DFT results

LaVS4 (P2/m), on the lattice of LaVSe4
functional: HSE06
highest spin magnetic moment among all atomic sites: 1.733 Bohr magnetons

PdFe (Pm-3m)
functional: PBEsol
remark: not the ground state
highest spin magnetic moment among all atomic sites: 3.038 Bohr magnetons
experiment: PdFe (CuAuI type, P4/mmm): ordered moment = 2.85 μB (for Fe)

TaVO4 (P21/c), on the lattice of TaNbO4
functional: LAK
highest spin magnetic moment among all atomic sites: 1.812 Bohr magnetons

Mg2VF8 (I-42m)
functional: PBE+U
highest spin magnetic moment among all atomic sites: 1.000 Bohr magnetons

SrMnS3 (P6_3mc)
functional: LDA
highest spin magnetic moment among all atomic sites: 2.640 Bohr magnetons

Ni2CrGa3O8 (P1)
functional: r2SCAN
highest spin magnetic moment among all atomic sites: 2.880 Bohr magnetons

Ca4Mn2O7 (Cmce)
functional: PBE+U
highest spin magnetic moment among all atomic sites: 3.700 Bohr magnetons

wolframite NiWO4, uniaxial [100] strain of +2%
functional: LDA+U
remark: not the ground state
highest spin magnetic moment among all atomic sites: 1.778 Bohr magnetons
experiment: unstrained NiWO4 (P2/c): ordered moment = 2.25 μB (single crystal, for Ni, single-crystal neutron diffraction)

layered Li2MnO3 (C2/m), uniaxial [010] strain of -0.8%
functional: LDA
highest spin magnetic moment among all atomic sites: 2.515 Bohr magnetons
total energy per atom referenced to zero strain: 0.514 meV/atom
uniaxial stress σ (positive in tension): -2.205 GPa
experiment: unstrained Li2MnO3 (monoclinic layered honeycomb, C2/m): ordered moment = 2.29 μB (single crystal, for Mn, 10 K, single-crystal neutron diffraction)

rutile-type CoF2, (001) biaxial strain, ε = -0.8%
functional: HSE03
highest spin magnetic moment among all atomic sites: 2.785 Bohr magnetons
experiment: unstrained CoF2 (P42/mnm): ordered moment = 2.57 μB (for Co, at a low temperature)

Y5Co2Al2 (Pbam)
functional: PBE
highest spin magnetic moment among all atomic sites: 0.380 Bohr magnetons

MnCu4Ni3O8 (R-3m)
functional: r2SCAN
highest spin magnetic moment among all atomic sites: 4.080 Bohr magnetons

Y2CoAsO7 (Imma)
functional: PBE+U
highest spin magnetic moment among all atomic sites: 3.060 Bohr magnetons

Na4V7NiO16 (Pm)
functional: r2SCAN
highest spin magnetic moment among all atomic sites: 1.750 Bohr magnetons

HgV2P4O14 (P-1), -1% biaxial strain in the (010) plane
functional: PBE
highest spin magnetic moment among all atomic sites: 1.409 Bohr magnetons

LaYV2O6 (P-3m1), collinear AFM, moments changing sign from one (0001) plane to the next
functional: HSE06
highest spin magnetic moment among all atomic sites: 1.511 Bohr magnetons

Cs2MnF6 (Fm-3m)
functional: PBE0
highest spin magnetic moment among all atomic sites: 2.879 Bohr magnetons

cubic perovskite RbMnF3
functional: LDA+U
highest spin magnetic moment among all atomic sites: 4.632 Bohr magnetons

Be15V6Mn8 (Fm-3m)
functional: PBE
highest spin magnetic moment among all atomic sites: 1.270 Bohr magnetons

CoZn5O6 (P3m1), +2% biaxial (0001) strain at constant perpendicular cell length
functional: PBEsol
highest spin magnetic moment among all atomic sites: 2.541 Bohr magnetons
total energy per atom referenced to zero strain: 8.676 meV/atom
mean in-plane stress (negative in compression): 5.996 GPa

Ti3ReS8 (P-6m2), lattice fixed to that of Mo3ReS8
functional: PBE+D3(BJ)
highest spin magnetic moment among all atomic sites: 0.139 Bohr magnetons

cubic Sr2NiMoO6, external pressure of 4.5 GPa
functional: PBEsol+U
highest spin magnetic moment among all atomic sites: 1.779 Bohr magnetons
experiment: Sr2NiMoO6 (I4/m) at ambient pressure: ordered moment = 1.92 μB (for Ni, 2 K, neutron powder diffraction)

MoOS (F-43m), +1.8% [001]/[110] shear strain
functional: PBE0@PBE
highest spin magnetic moment among all atomic sites: 1.700 Bohr magnetons

NaMnAs (P4/nmm), +6.75% [110]/[001] shear strain
functional: LDA+U
highest spin magnetic moment among all atomic sites: 4.229 Bohr magnetons
experiment: unstrained NaMnAs (tetragonal Cu2Sb-type, P4/nmm): ordered moment = 4 μB (powder, for Mn, neutron diffraction)